First-principles data

| Crystal | Symmetry | System | Functional | Remark | Result | measured |
|---|---|---|---|---|---|---|
| WMoPt2 | Pmm2 | - | rSCAN | - | DOS within ~0.2 eV of E_F 0.651 states/eV per atom; average Fermi velocity 4.001 10⁵ m/s | - |
| CaF2-type NiSi2 | - | (111) in-plane biaxial strain of +2.4% | PBEsol | - | DOS within ~0.2 eV of E_F 0.315 states/eV per atom; average Fermi velocity 6.502 10⁵ m/s; free-carrier plasma energy averaged over all directions 5.728 eV; basal-plane Drude plasma energy ħω_p 5.885 eV; c-axis Drude plasma frequency 5.401 eV; direction-averaged resistivity scaling figure of merit (ρ_0λ) 12.04 10⁻¹⁶ Ω m² | unstrained NiSi2 (Fm-3m): plasma energy = 4.6 eV (Drude fit to optical constants); unstrained NiSi2 (Fm-3m): plasma energy = 4.6 eV |
| SrRhSi | P4/nmm | keeping the SrCoSi lattice | r2SCAN | - | DOS within ~0.2 eV of E_F 0.441 states/eV per atom | - |
| PtB2 | Pmmn | - | TM | - | DOS within ~0.2 eV of E_F 0.323 states/eV per atom | - |
| LaZrCo2Ga2 | P-3m1 | - | HSE06 | - | DOS within ~0.2 eV of E_F 0.584 states/eV per atom | - |
| TiTa2Ru | F-43m | pressure: 9 GPa | r2SCAN | - | DOS within ~0.2 eV of E_F 0.954 states/eV per atom; average Fermi velocity 4.790 10⁵ m/s | - |
| ScMoV4 | F-43m | on the lattice of ScMoCr4 | LDA | - | DOS within ~0.2 eV of E_F 1.575 states/eV per atom | - |
| Mg3VRh4 | P4/mmm | - | r2SCAN+rVV10 | - | DOS within ~0.2 eV of E_F 0.294 states/eV per atom | - |
| TiS | P-6m2 | - | HSE06 | - | DOS within ~0.2 eV of E_F 0.102 states/eV per atom | - |
| RhCuAl2 | Pmmm | keeping the AgCuAl2 lattice | HSE06 | - | DOS within ~0.2 eV of E_F 0.263 states/eV per atom; average Fermi velocity 9.951 10⁵ m/s | - |
| Mg2NiCu | Fm-3m | - | SCAN+rVV10 | - | DOS within ~0.2 eV of E_F 0.407 states/eV per atom; average Fermi velocity 8.041 10⁵ m/s | - |
| rhombohedral Bi | - | - | BEEF-vdW | - | DOS within ~0.2 eV of E_F 0.108 states/eV per atom | - |
| Ba2CuO3 | Immm | +1% [001] uniaxial strain | HSE06 | - | DOS within ~0.2 eV of E_F 0.089 states/eV per atom; strain energy E_s 0.612 meV atom⁻¹; uniaxial tensile stress (negative in compression) 1.077 GPa | - |
| Sc3Ir2In | P4/mmm | - | LAK | - | DOS within ~0.2 eV of E_F 0.305 states/eV per atom | - |
| Mo2CSi | Pmn21 | - | BLYP | - | DOS within ~0.2 eV of E_F 0.590 states/eV per atom | - |
| AgAlTe2 | R-3m | - | LDA | - | DOS within ~0.2 eV of E_F 0.374 states/eV per atom; average Fermi velocity 5.862 10⁵ m/s; free-carrier plasma energy averaged over all directions 3.780 eV; basal-plane Drude plasma energy ħω_p 3.667 eV; c-axis Drude plasma frequency 3.995 eV; direction-averaged resistivity scaling figure of merit (ρ_0λ) 21.66 10⁻¹⁶ Ω m² | - |
| Si2Al | P4/mmm | - | SCAN | - | DOS within ~0.2 eV of E_F 0.339 states/eV per atom; average Fermi velocity 10.75 10⁵ m/s | - |
| In2Al2N3As | Pm | - | r2SCAN+SOC | - | DOS within ~0.2 eV of E_F 0.110 states/eV per atom | - |
| Ni2Al2Ge | P-3m1 | - | r2SCAN | - | DOS within ~0.2 eV of E_F 0.248 states/eV per atom | - |
| YZr2N3 | I4/mmm | (001) in-plane biaxial strain of -1% | r2SCAN+SOC | - | DOS within ~0.2 eV of E_F 0.253 states/eV per atom; strain energy E_s 4.414 meV atom⁻¹; mean biaxial stress (tension positive) -5.618 GPa | - |
| VSTe | P3m1 | - | HSE06 | - | DOS within ~0.2 eV of E_F 0.289 states/eV per atom; DOS spin polarization near E_F 46.35 %; largest atomic spin magnetic moment 1.660 μ_B | - |
| gray As | R-3m | -3% uniaxial strain along [11-20], other dimensions held | LDA (VWN) | - | DOS within ~0.2 eV of E_F 0.134 states/eV per atom | - |
| Y3Rh2Ag | P4/mmm | (001) in-plane biaxial strain of -0.75% | r2SCAN | doubtful | DOS within ~0.2 eV of E_F 0.708 states/eV per atom | - |
| SrIrAl4Si2 | P4/mmm | - | r2SCAN-L | - | DOS within ~0.2 eV of E_F 0.222 states/eV per atom | - |
| Nb2ZnC | P63/mmc | (10-10) in-plane biaxial strain of -1% | PBEsol | - | DOS within ~0.2 eV of E_F 0.377 states/eV per atom; strain energy E_s 2.921 meV atom⁻¹; mean biaxial stress (tension positive) -3.236 GPa | - |
| NbTa3Si2 | Fmm2 | keeping the HfTa3Si2 lattice | r2SCAN+SOC | - | DOS within ~0.2 eV of E_F 0.469 states/eV per atom | - |
| B19 VPt | Pmma | - | HISS+SOC | - | DOS within ~0.2 eV of E_F 0.620 states/eV per atom; average Fermi velocity 3.901 10⁵ m/s | - |
| Sr3CuAg2As3 | R32 | pressure: 2 GPa | r2SCAN | - | DOS within ~0.2 eV of E_F 0.131 states/eV per atom | - |
| HfTiSe2Te2 | Pm | keeping the HfZrSe2Te2 lattice | rVV10 | - | DOS within ~0.2 eV of E_F 0.373 states/eV per atom | - |
| W3Te | Pm-3n | - | r2SCAN+SOC | - | DOS within ~0.2 eV of E_F 0.611 states/eV per atom | - |
| MnCuZn6 | P4/mmm | - | PBEsol | doubtful: it relaxed to a cell whose proportions differ from the given one's by over 8% | DOS within ~0.2 eV of E_F 0.412 states/eV per atom; DOS spin polarization near E_F -34.02 %; largest atomic spin magnetic moment 2.943 μ_B | - |
| SrLiIn4Pd2 | Immm | - | PBEsol | - | DOS within ~0.2 eV of E_F 0.406 states/eV per atom; G_Hill 19.85 GPa; Young's modulus (Voigt–Reuss–Hill average) 53.75 GPa; Poisson's ratio (Voigt–Reuss–Hill average) 0.354; polycrystalline longitudinal elastic wave velocity v_l 3.455 km s⁻¹; transverse elastic wave velocity in the polycrystal 1.643 km s⁻¹ | - |